pyrite-type magnesium ditelluride | r2SCAN | E$_f$: -0.71 eV per atom
Sr$_2$GaO$_4$ in No. 139 | r2SCAN | magnetic moment: 0.14 μ_B/atom
BiGe$_3$Te$_6$ in No. 2 | r2SCAN+rVV10 | mass density: 6.04 g/cm^3 | energy above the convex hull of competing phases: 63 meV atom⁻¹ | cohesive energy (E$_{coh}$): 3.03 eV per atom | electronic DOS g(E$_F$): 0.02 per eV per atom
BeGeAs$_2$ in No. 122 | DD-r2SCANH with spin-orbit coupling | calculated VBM–CBM gap: 1.19 eV
BaTeF6 in Fdd2 | r2SCAN+rVV10 | ε$_{STH}$ − ε$_{VBM}$: 4.34 eV | self-trapping energy E$_{ST}$ of a hole: 1.804 eV
CuCdGaS$_3$ in No. 8 | DD-RSH-CAM with spin-orbit coupling | calculated DD-RSH-CAM minimum direct gap minus fundamental gap: 0.00 eV
(310) Mg$_3$Hg$_{12}$TiS$_{16}$ surface in No. 217 | r2SCAN+rVV10 (remark: perhaps lowered by a distortion) | γ$_{surf}$: 0.41 J/m^2
(310) FeCo$_4$ surface in No. 87 | RPBE | adsorption energy of atomic hydrogen at the GGA-RPBE level: -0.41 eV | adsorption energy of atomic nitrogen at the GGA-RPBE level: -0.29 eV | hydrogen adsorption energy minus nitrogen adsorption energy calculated with the RPBE functional: -0.119 eV
TaO (tantalum monoxide) in No. 221, face: (1 0 0) | PBEsol | E$_{surf}$ of the energetically most favourable (100) termination: 0.70 J/m^2 | WF of the (100) termination with the lowest surface energy: 3.00 eV
Ta$_2$WOs in No. 225 | r2SCAN | volume: 16.3 Å^3/atom
NaCd$_3$O$_4$ in No. 65 | r2SCAN | shear modulus: 43 GPa | elastic modulus (E): 115 GPa
UNb$_2$O$_7$ in No. 63 | r2SCAN | K$_0$: 193 GPa
Ca3MgTe4 in Cmmm, (201) surface | r2SCAN (remark: about 0.5 eV more on a face of like energy) | depth of the conduction band minimum below the vacuum level in semilocal DFT: 2.66 eV | semilocal ionization energy: 4.73 eV
Fe6CoSi in P4/mmm, (100) surface | r2SCAN | adsorption energy of intact NH$_3$ (r²SCAN): -0.90 eV
(100) cubic strontium stannate surface | r2SCAN+rVV10 (remark: from the mean of two faces 0.7 eV apart) | depth of the conduction band minimum below the vacuum level in semilocal DFT: 2.83 eV | semilocal ionization energy: 5.12 eV [observed: SrSnO3 (Pnma): ionisation energy 8.024 eV (film, 11 nm, in situ UPS)]
NaInS$_2$ in No. 166, neutral vacancy on the sulfur sublattice (VS), S-rich conditions | r2SCAN+rVV10 | formation energy: 3.30 eV